Computed values

crystal & symmetry & system & method & calculated band-gap energy [eV] & experimental value \\
\hline
monoclinic BiAs$_2$InSe$_2$Te$_4$ & Pm, monoclinic & -3% biaxial strain in the (001) plane & rev-vdW-DF2 & 0.00 & - \\
tetragonal Ti$_2$Co & I4/mmm, tetragonal & +1.2% uniaxial strain along [110] & hybrid DFT (HSE06) & 0.00 & unstrained Ti2Co (Fd-3m): band gap 0 eV (a metal, no gap) \\